Computed values

Formula, Space group, Theory, Remark, Result, experiment
WMn3Ni12, P4/mmm, r²SCAN, the magnetic order is undecided, site magnetic moment (max.) 3.65 Bohr magnetons; spontaneous magnetization 0.00 T; absolute value of the spin polarization at E_F 0.00 %; E(lowest non-FM order) − E(FM) -2 meV per magnetic atom, -
Gd8TaNb7O32, C2, r²SCAN, the magnetic order is undecided, site magnetic moment (max.) 6.88 Bohr magnetons; spontaneous magnetization 0.00 T; E(lowest non-FM order) − E(FM) -1 meV per magnetic atom, -
TaNbV, Fmm2, r²SCAN, -, site magnetic moment (max.) 1.24 Bohr magnetons; spontaneous magnetization 0.00 T; absolute value of the spin polarization at E_F 0.00 %; E(lowest non-FM order) − E(FM) -36 meV per magnetic atom, -
Ag32RhSn7Se32, Cm, r2SCAN+rVV10, the magnetic order is undecided, site magnetic moment (max.) 0.32 Bohr magnetons; spontaneous magnetization 0.00 T; E(lowest non-FM order) − E(FM) -1 meV per magnetic atom, -
Pr2Tb3Si4, Pnma, r²SCAN, 4f moments left out, site magnetic moment (max.) 0.14 Bohr magnetons; spontaneous magnetization 0.07 T; absolute value of the spin polarization at E_F 32 %; E(lowest non-FM order) − E(FM) 6 meV per magnetic atom, -
MnFeO(BO3), Pnma, r2SCAN+U, -, site magnetic moment (max.) 4.13 Bohr magnetons; spontaneous magnetization 0.00 T; E(lowest non-FM order) − E(FM) -80.3 meV per magnetic atom, -
Ba24GaV7O40, I-4m2, r2SCAN+U, the magnetic order is undecided, site magnetic moment (max.) 0.72 Bohr magnetons; spontaneous magnetization 0.00 T; E(lowest non-FM order) − E(FM) 0.0 meV per magnetic atom, -
Cu8Cd3Sn4MoTe8Se8, Cm, r2SCAN+rVV10, the magnetic order is undecided, site magnetic moment (max.) 0.90 Bohr magnetons; spontaneous magnetization 0.02 T; absolute value of the spin polarization at E_F 20 %; E(lowest non-FM order) − E(FM) -1 meV per magnetic atom, -
Li7Ni5V6O24, P-1, r2SCAN+U, the magnetic order is undecided, site magnetic moment (max.) 1.64 Bohr magnetons; spontaneous magnetization 0.26 T; absolute value of the spin polarization at E_F 100 %; E(lowest non-FM order) − E(FM) 0.0 meV per magnetic atom, -
Zr2Co3Si5, Ibam, r²SCAN, the magnetic order is undecided, site magnetic moment (max.) 0.50 Bohr magnetons; spontaneous magnetization 0.00 T; absolute value of the spin polarization at E_F 0.00 %; E(lowest non-FM order) − E(FM) -2 meV per magnetic atom, -
Ca5Sn3O, I4/mcm, r²SCAN, the magnetic order is undecided, site magnetic moment (max.) 0.07 Bohr magnetons; spontaneous magnetization 0.02 T; absolute value of the spin polarization at E_F 28 %; E(lowest non-FM order) − E(FM) 2 meV per magnetic atom, -
UCr2Al20, Fd-3m, r²SCAN, -, site magnetic moment (max.) 2.12 Bohr magnetons; spontaneous magnetization 0.18 T; absolute value of the spin polarization at E_F 18 %; E(lowest non-FM order) − E(FM) 11 meV per magnetic atom, -
Ca23NiHf4O32, Cmmm, r²SCAN, the magnetic order is undecided, site magnetic moment (max.) 1.67 Bohr magnetons; spontaneous magnetization 0.03 T; E(lowest non-FM order) − E(FM) -1 meV per magnetic atom, -
Cr2TiO5, C2/c, HSE06, -, site magnetic moment (max.) 2.38 Bohr magnetons; spontaneous magnetization 0.00 T; E(lowest non-FM order) − E(FM) -26 meV per magnetic atom, -
alpha-Cu3V2O8, P-1, r²SCAN, -, site magnetic moment (max.) 0.67 Bohr magnetons; spontaneous magnetization 0.00 T; E(lowest non-FM order) − E(FM) -11 meV per magnetic atom, -
Ag8Bi7MoF32, C2/m, r2SCAN0, the magnetic order is undecided, site magnetic moment (max.) 1.77 Bohr magnetons; spontaneous magnetization 0.05 T, -
TiSCl, Pmmn, r2SCAN+rVV10, -, site magnetic moment (max.) 0.74 Bohr magnetons; spontaneous magnetization 0.19 T, -
Bi3ZrGe6O18, P3, r²SCAN, -, site magnetic moment (max.) 0.23 Bohr magnetons; spontaneous magnetization 0.00 T; E(lowest non-FM order) − E(FM) -3 meV per magnetic atom, -
LaFeB, P4/nmm, r2SCAN+rVV10, -, site magnetic moment (max.) 1.84 Bohr magnetons; spontaneous magnetization 0.00 T; absolute value of the spin polarization at E_F 0.00 %; E(lowest non-FM order) − E(FM) -16 meV per magnetic atom, -
Pb15CrTe16, Im-3m, HSE06, -, site magnetic moment (max.) 4.01 Bohr magnetons; spontaneous magnetization 0.04 T, -
Cu16Fe7ScSn8Se32, I-42m, r²SCAN, the magnetic order is undecided, site magnetic moment (max.) 3.27 Bohr magnetons; spontaneous magnetization 0.03 T; absolute value of the spin polarization at E_F 3 %; E(lowest non-FM order) − E(FM) -12 meV per magnetic atom, -
Gd2RuCd, P4/mmm, r²SCAN, -, site magnetic moment (max.) 7.16 Bohr magnetons; spontaneous magnetization 1.80 T; absolute value of the spin polarization at E_F 9 %, -
Gd3MgO, Pm-3m, r2SCAN+rVV10, -, site magnetic moment (max.) 7.07 Bohr magnetons; spontaneous magnetization 0.00 T; absolute value of the spin polarization at E_F 0.00 %; E(lowest non-FM order) − E(FM) -16 meV per magnetic atom, -
Ac3CoO6, P21/c, r2SCAN+U, -, site magnetic moment (max.) 3.01 Bohr magnetons; spontaneous magnetization 0.00 T; E(lowest non-FM order) − E(FM) -7 meV per magnetic atom, -
CeFe2Si2, I4/mmm, r²SCAN, -, site magnetic moment (max.) 2.70 Bohr magnetons; spontaneous magnetization 0.84 T; absolute value of the spin polarization at E_F 49 %; E(lowest non-FM order) − E(FM) 17 meV per magnetic atom, -
CuV2S4, P3m1, r2SCAN+rVV10, -, site magnetic moment (max.) 0.69 Bohr magnetons; spontaneous magnetization 0.00 T; absolute value of the spin polarization at E_F 0.00 %; E(lowest non-FM order) − E(FM) -16 meV per magnetic atom, -
Ba2MnSi2O7, P-421m, HSE06, -, site magnetic moment (max.) 4.09 Bohr magnetons; spontaneous magnetization 0.00 T; E(lowest non-FM order) − E(FM) -1 meV per magnetic atom, "ordered moment = 4.1 μB (powder, for Mn, neutron diffraction at 0.53 TN)"
GaTi2F9, P-3m1, r²SCAN, the magnetic order is undecided, site magnetic moment (max.) 0.73 Bohr magnetons; spontaneous magnetization 0.13 T, -
τ1-Fe3Al3Si2, -, r²SCAN, -, site magnetic moment (max.) 1.63 Bohr magnetons; spontaneous magnetization 0.00 T; absolute value of the spin polarization at E_F 0.00 %; E(lowest non-FM order) − E(FM) -19 meV per magnetic atom, -
RbBa23Sr8O32, P4/mmm, r²SCAN, the magnetic order is undecided, site magnetic moment (max.) 0.12 Bohr magnetons; spontaneous magnetization 0.01 T; absolute value of the spin polarization at E_F 34 %, -
Ba5SrLa2Fe4O15, Cc, r2SCAN+U, the magnetic order is undecided, site magnetic moment (max.) 3.86 Bohr magnetons; spontaneous magnetization 0.27 T; E(lowest non-FM order) − E(FM) -65 meV per magnetic atom, -
La2Ni4CuGe3, P4mm, r²SCAN, the magnetic order is undecided, site magnetic moment (max.) 0.39 Bohr magnetons; spontaneous magnetization 0.05 T; absolute value of the spin polarization at E_F 17 %; E(lowest non-FM order) − E(FM) 0.0 meV per magnetic atom, -